First-principles data

* Ca3STe2 (space group #139): rev-vdW-DF2 volume per atom 28.8 Å³/atom
* Ag3Pt4Zn (space group #139): r2SCAN volume per atom 15.7 Å³/atom
* BaZnSbH (space group #156): r2SCAN volume per atom 23.6 Å³/atom
* BaTeSe2 (space group #99): mBEEF volume per atom 32.5 Å³/atom
* Sc3InAl2N6 (space group #156): PBEsol volume per atom 10.4 Å³/atom
* Ga6Sb3Se2S (space group C2/m): HSE06 volume per atom 21.6 Å³/atom
* BaAg2Al (space group R-3m): PBEsol volume per atom 25.9 Å³/atom
* Mg2ZnC3N6 (space group #12), at 16 GPa: HISS+SOC volume per atom 9.3 Å³/atom
* CsNaPH (space group #156): WC volume per atom 26.2 Å³/atom
* VMo (space group Fd-3m): LDA volume per atom 13.8 Å³/atom
* Rb2ThAu2Te4 (space group #12): PET-MAD-S 1.6 (machine-learned potential) volume per atom 36.9 Å³/atom
* Mg3CuS3Se (space group Cm): PET-MAD-S 1.6 (machine-learned potential) volume per atom 22.3 Å³/atom
* CaLa2SnN (space group P4/mmm): r2SCAN volume per atom 25.7 Å³/atom
* Sc4InGaN2 (space group #187): r2SCAN volume per atom 16.4 Å³/atom
* Cu2InGaTe4 (space group #82): PBEsol volume per atom 28.1 Å³/atom
* ZnInAl3 (space group #8): PBEsol volume per atom 19.0 Å³/atom
* ZrTiTe4 (space group P2/m): r2SCAN+D3(BJ) volume per atom 28.8 Å³/atom
* Heusler FeCo2Ge (space group #225), +1.2% uniaxial deformation along [110]: MS-PBEl volume per atom 11.7 Å³/atom
* NaGeSb (space group #186), (0001) in-plane biaxial strain of +1%: vdW-DF-cx volume per atom 28.5 Å³/atom
* Pd3Se2 (space group R32), at 5 GPa: HSE06 volume per atom 17.9 Å³/atom
* CoGe2Al6 (space group #189): SCAN volume per atom 15.7 Å³/atom
* Ba2CuAgN (space group #123): r2SCAN volume per atom 24.8 Å³/atom
* InGaTe2 (space group #140), -0.5% uniaxial deformation along [100]: MACE-MPA-0 (machine-learned potential) volume per atom 31.3 Å³/atom
* CaZnPH (space group #166): PET-MAD-S 1.6 (machine-learned potential) volume per atom 16.6 Å³/atom
* Ga3AlP2As2 (space group #156): PBEsol volume per atom 21.4 Å³/atom
* PtCoO2 (space group R-3m): PET-OMAD-S (machine-learned potential) volume per atom 10.1 Å³/atom
* HfZrRh2As2 (space group #160): LDA volume per atom 17.9 Å³/atom
* HfTaNbSi6 (space group #3): r2SCAN+D3(BJ) volume per atom 14.7 Å³/atom
* Ta2W2Ru (space group #2): MS-PBEl volume per atom 16.0 Å³/atom
* Al3Ga2Sb2As3 (space group #8), (001) in-plane biaxial strain of -1%: r2SCAN volume per atom 24.9 Å³/atom
* LiFeSn2O6 (space group #146): r2SCAN (remark: not the ground state) volume per atom 11.2 Å³/atom
* MgTi2O5 (space group Pmmn): PET-MAD-S 1.6 (machine-learned potential) volume per atom 11.9 Å³/atom [experiment: MgTi2O5 (Cmcm): volume = 11.37 Å³/atom (diffraction)]